Calculations on orthorhombic GeSi2O6 (C222) (+0.8% uniaxial strain along [001]) with PBE yield a volume of 15 Å³/atom.
With PBE+D3(BJ), we obtain for orthorhombic BaI2 (Pnma) a volume of 41 Å³/atom. Experiment gives it a volume of 42.18 Å³/atom (diffraction).
Calculations on cubic Na8CrAs4 (Fd-3m) with PBE yield a volume of 25 Å³/atom.
Calculations on rhombohedral ordered CaS0.5Se0.5 (R-3m) with PET-MAD-S 1.6 (machine-learned potential) yield a volume of 25 Å³/atom.